DFT results

crystal; symmetry; case; method; result; experimental value
Ca3Al2Te2O12; P1, #1; ion: Cu, by: interstitial, directions: 1; r2SCAN (on a learned potential's structures, which DFT didn't relax again where its forces were small, with any size correction from that potential's own relaxations); migration barrier for interstitial Cu along the easiest path 4.12 eV; -
NbO-type MoN; -; -; r²SCAN; "shear modulus 207 GPa; Young's modulus 515 GPa"; MoN (P63mc): shear modulus 190 GPa (ultrasonic sound velocities)
PtCuBe2; P4/mmm, #123; hydrogen at an interstitial site; r²SCAN; change of the cell's net moment with one H atom added 0.00 μB; -
LaW2AsO9; C2/c, #15; -; HSE06; "calculated least direct gap 5.12 eV; calculated band gap with spin-orbit coupling 5.06 eV"; -